Simulation summary

HSE06 predicts that CsPr(SeO4)2 [P-3] (remark: 4f levels left out) has a theoretical band-gap energy of 6.18 eV.

r²SCAN gives Li2SrSiSe4 [I-42m] an electron effective mass m* of 0.42 m₀.

r2SCAN+rVV10 predicts that 2H-VTe2 [P63/mmc] has a mean Bader charge on vanadium atoms of 1.12 e and a mean Bader charge on tellurium atoms of -0.56 e.

r²SCAN gives NiMnTe3 [R-3] a magnitude of the spin contribution to the nickel magnetic moment in the presence of SOC of 0.53 μB and a magnitude of the spin contribution to the manganese magnetic moment in the presence of SOC of 3.92 μB.

r2SCAN+U predicts that Ba2MnTaO6 [C2/c] has a mean Mn spin magnetic moment including the spin polarization it induces of 4 μB.

r²SCAN gives Sc9MgIn2 [P4/mmm] (remark: metallic, and in good metals electrons carry most of the heat) a B/G of 1.53, a longitudinal sound velocity of 5.42 km s⁻¹, a S-wave velocity V_S of 3.20 km s⁻¹, an average acoustic velocity of 3.55 km s⁻¹, a θ_Debye of 368 K and a κ_min of 0.80 W m-1 K-1.

r²SCAN predicts that K4RhIr3S8 [R-3m] has a m_n* parallel to the (001) plane of 0.46 m₀ and an electron mass parallel to the c-axis of 1.1 m₀.

r²SCAN predicts that NaLi2LaAs2 [P-3m1] has an occupied As 4p band centre relative to the VBM of -1.69 eV.

r²SCAN gives B33 HfPt [Cmcm] a volume per atom of 18.7 A^3/atom. As measured, HfPt (Pm-3m) has a volume of 16.85 Å³/atom (diffraction).

r²SCAN gives Co4Cu [I4/m] a number of electrons in occupied 3d states per Co atom of 7.8, an E_F-referenced center of mass of the occupied Co 3d partial DOS of -2.90 eV, a number of electrons in occupied 3d states per Cu atom of 9.7 and an E_F-referenced center of mass of the occupied Cu 3d partial DOS of -3.53 eV.

r²SCAN predicts that Ca2RhPd3Ga4 [P-4m2] has a ΔE_f of -0.77 eV atom⁻¹.

r2SCAN+U+rVV10 predicts that Cu2FeBr4 [I-42m] has an electron effective mass m* of 29.00 m₀.

r²SCAN gives Ca2Pt3AuGe4 [P-4m2] an absorption cross section per unit volume of a small sphere in water from 400 to 700 nm of 29 μm²/μm³ and an absorption cross section per unit volume of a small sphere in water from 700 to 1350 nm of 4.9 μm²/μm³.

r2SCAN+U predicts that AgFe2Mo3O12 [P-1] has a number of electrons in occupied 2p states per O atom of 4.8 and an occupied O 2p band centre relative to the VBM of -4.36 eV.

r²SCAN predicts that Pd8Al2Sb [C2/m] has an elastic constant C44 of 59.6 GPa, an elastic constant C55 of 26.0 GPa, an elastic constant C66 of 61.0 GPa, an elastic constant C15 of -1.8 GPa, an elastic constant C25 of 4.9 GPa and an elastic constant C35 of -1.5 GPa.

r2SCAN+U shifted to the HSE06 gap gives mullite-type BiMn2O5 a real part of the refractive index for E ∥ a at 589 nm of 2.62, a real part of the refractive index for E ∥ b at 589 nm of 2.76 and a refractive index along the c axis at 589 nm of 2.81.

HSE06 gives CsKCuAs [P2_1/m] a theoretical band-gap energy of 1.44 eV.

r2SCAN+rVV10 predicts that C8H15F6N2P [P21/m] has a mean Bader atomic volume of carbon of 9.3 Å^3, a mean Bader atomic volume of hydrogen of 6.1 Å^3, a mean Bader atomic volume of phosphorus of 2.1 Å^3, a mean Bader atomic volume of nitrogen of 11.0 Å^3 and a mean Bader atomic volume of fluorine of 14.6 Å^3.

r²SCAN gives MgAlO(AsO4) [C2/c] a mean Bader charge on magnesium atoms of 1.76 e, a mean Bader charge on aluminum atoms of 2.61 e, a mean Bader charge on arsenic atoms of 2.85 e and a mean Bader charge on oxygen atoms of -1.44 e.

r²SCAN predicts that Rh2CuSn4 [R-3m] has a Drude plasma frequency of 5.94 eV, a r.m.s. Fermi speed of 8.58 ×10⁵ m/s, a ρ_0λ product of 12.2 ×10⁻¹⁶ Ω m², a lowest free-carrier plasma energy of 4.35 eV, a Drude plasma energy (maximum over directions) of 6.59 eV and a product of bulk resistivity and mean free path (ρ_0λ) along the optimal axis of 9.87 ×10⁻¹⁶ Ω m².

r²SCAN predicts that ScZr2Pd9 [P4/mmm] has a theoretical band-gap energy of 0.00 eV.

r²SCAN predicts that Hf2ZrCu9 [R-3m] has a Hf 5d projected DOS at the Fermi level (states/eV per Hf atom) of 1.57, a Zr 4d projected DOS at the Fermi level (states/eV per Zr atom) of 1.39 and a Cu 3d projected DOS at the Fermi level (states/eV per Cu atom) of 0.19.

r2SCAN+rVV10 predicts that C10H16N2O4 [P2_1] has a m_h* (∥ b) of 2.7 m₀ and a hole effective mass along the a axis of 6.7 m₀.

r²SCAN predicts that SrGeF [R-3m] has a B_0 of 60 GPa.